{"compound": "Ba3Si2As4", "space_group": "C2/c", "method": "r²SCAN+rVV10", "net magnetization [μB per atom]": 0.00}
{"compound": "calcium rhodium boride Ca2Rh6B3", "space_group": "#187", "method": "DFT-r2SCAN", "volume [Å³ per atom]": 13.8}
{"compound": "AuInTe2", "space_group": "I-42d", "method": "HSE06+D3", "net magnetization [μB per atom]": 0.00}
{"compound": "Gd4AuBi3", "space_group": "Pm-3m", "method": "DFT-r2SCAN", "mass density [g cm⁻³]": 9.63, "energy relative to the most stable decomposition products [meV/atom]": 115, "cohesive energy [eV/atom]": 4.22, "DOS at the Fermi level [per eV per atom]": 0.26}
{"compound": "Cs3Mo2Cl9", "space_group": "R3m", "method": "DFT-PBE", "E_f [eV/atom]": -1.49}
{"compound": "hafnium selenide Hf3Se", "space_group": "#160", "method": "DFT-r2SCAN", "shear modulus [GPa]": 70, "modulus of elasticity [GPa]": 176}
{"compound": "tantalum iron silicide Ta3Fe2Si3", "space_group": "#193", "method": "DFT-PBE", "mass density [g cm⁻³]": 10.90, "energy relative to the most stable decomposition products [meV/atom]": 153, "cohesive energy [eV/atom]": 6.44, "DOS at the Fermi level [per eV per atom]": 0.80}
{"compound": "palladium indium arsenide Pd5InAs", "space_group": "#123", "method": "DFT-r2SCAN", "volume [Å³ per atom]": 16.2}
{"compound": "Ni2Be5", "space_group": "P6/mmm", "method": "DFT-r2SCAN", "volume [Å³ per atom]": 8.4}
{"compound": "lithium manganese oxide Li4MnO3", "space_group": "#44", "method": "DFT-r2SCAN", "mass density [g cm⁻³]": 2.83, "energy relative to the most stable decomposition products [meV/atom]": 39, "cohesive energy [eV/atom]": 4.19}
{"compound": "ScHCl", "space_group": "#166", "method": "vdW-DF3-opt2", "mass density [g cm⁻³]": 2.98, "energy relative to the most stable decomposition products [meV/atom]": -82, "DOS at the Fermi level [per eV per atom]": 0.22}
{"compound": "magnesium iron oxide MgFe3O6", "space_group": "#146", "method": "r²SCAN+U", "largest atom-resolved magnetic moment [μ_B]": 3.90, "magnetisation μ0M [T]": 0.47, "magnetic energy difference ΔE = E_other − EFM (lowest-energy other order) [meV per magnetic atom]": -148}
{"compound": "bismuth oxytelluride (Bi2O2Te)", "space_group": "#139", "method": "DFT-HSE06", "calculated minimum direct energy gap [eV]": 1.72}
{"compound": "zirconium copper phosphide Zr2Cu6P5", "space_group": "#139", "method": "DFT-r2SCAN", "mass density [g cm⁻³]": 6.47, "energy relative to the most stable decomposition products [meV/atom]": 208, "cohesive energy [eV/atom]": 4.39, "DOS at the Fermi level [per eV per atom]": 0.24}
{"compound": "Ba3Si2B6O16", "space_group": "#2", "system": "start: r²SCAN", "method": "G0W0 from r²SCAN", "minimum direct G0W0 band gap (r2SCAN starting point) [eV]": 8.76, "r2SCAN-based G0W0 direct–fundamental gap difference [eV]": 0.09}
{"compound": "intermetallic HfMnFeAl", "space_group": "#216", "method": "DFT-r2SCAN", "mass density [g cm⁻³]": 8.83, "energy relative to the most stable decomposition products [meV/atom]": 99, "cohesive energy [eV/atom]": 4.69, "DOS at the Fermi level [per eV per atom]": 0.29}
{"compound": "sodium aluminum titanium oxide NaAl3Ti2O9", "space_group": "#147", "method": "the learned potential PET-MAD, at its own relaxed structure and not DFT's", "MLIP-relaxed volume [Å³ per atom]": 9.85, "MLFF-predicted E_form after MLFF relaxation [eV/atom]": -3.163, "ML-potential decomposition energy (negative if stable, all structures relaxed with the same potential) [meV/atom]": 47}
{"compound": "Tm4N2S3", "space_group": "C2/m", "method": "DFT-HSE06", "remark": "4f levels left out", "calculated minimum direct energy gap [eV]": 2.40}
{"compound": "barium niobium vanadium oxide Ba2NbVO6", "space_group": "#139", "method": "r²SCAN+U", "E_f [eV/atom]": -3.16}
{"compound": "BaBO2Cl", "space_group": "#4", "method": "DFT-r2SCAN", "E_f [eV/atom]": -2.91}
{"compound": "lutetium iron germanide LuFe2Ge2", "space_group": "#139", "system": "double counting: fixed, kelvin: 600", "method": "PBEsol+DMFT at 600 K with a fixed double counting, paramagnetic", "DMFT gap in the paramagnetic phase [eV]": 0.0, "DMFT mass enhancement": 3.4, "coefficient of the T-linear electronic heat capacity per formula unit in DMFT [mJ/(mol K²)]": 58.6, "largest long-time local moment (z component, paramagnetic DMFT) [μ_B]": 1.5, "largest unscreened (instantaneous) local moment along one axis within DMFT [μ_B]": 2.21, "observed": "LuFe2Ge2 (I4/mmm): band gap 0 eV (metallic, no gap)"}
{"compound": "SnCsI2Br", "space_group": "#62", "method": "r²SCAN+rVV10", "net magnetization [μB per atom]": 0.00}
{"compound": "nickel tin silicide Ni4SnSi3", "space_group": "#6", "method": "the learned potential PET-OMATPES", "MLIP energy of the lowest competing structure found relative to the crystal (both relaxed with the same MLIP) [meV/atom]": -20}
{"compound": "cesium lanthanum rhenium oxide Cs2LaReO6", "space_group": "#225", "method": "r²SCAN+rVV10", "mass density [g cm⁻³]": 7.00, "cohesive energy [eV/atom]": 5.52}
{"compound": "bismuth manganite (BiMnO3)", "space_group": "#15", "method": "DFT-HSE06", "largest atom-resolved magnetic moment [μ_B]": 3.31, "magnetisation μ0M [T]": 0.00, "magnetic energy difference ΔE = E_other − EFM (lowest-energy other order) [meV per magnetic atom]": -110, "observed": "saturation moment per atom 0.72 μB (monoclinic perovskite); BiMnO3 (monoclinic perovskite, C2): ordered moment 3.2 μB (for Mn, 20 K, neutron powder diffraction)"}
{"compound": "cesium iron oxide Cs13Fe2O5", "space_group": "#150", "method": "DFT-PBEsol", "net magnetization [μB per atom]": 0.00}
{"compound": "cobalt rhenium oxide CoReO4", "space_group": "#65", "method": "r²SCAN+U+rVV10", "volume [Å³ per atom]": 10.6}
{"compound": "LiRuF4", "space_group": "I41md", "method": "DFT-HSE06", "calculated Eg [eV]": 2.66}
{"compound": "CuRhO5P", "space_group": "#15", "method": "r²SCANh", "net magnetization [μB per atom]": 0.00}
{"compound": "cesium gadolinium sulfide Cs5GdS4", "space_group": "#114", "method": "DFT-PBE", "volume [Å³ per atom]": 50.8}
{"compound": "Pd5Cl14", "space_group": "C2", "method": "r²SCAN+rVV10", "E_f [eV/atom]": -0.64}
{"compound": "NiPd3Zn", "space_group": "Cmmm", "method": "DFT-r2SCAN", "mass density [g cm⁻³]": 10.65, "energy relative to the most stable decomposition products [meV/atom]": 64, "cohesive energy [eV/atom]": 3.91, "DOS at the Fermi level [per eV per atom]": 0.60}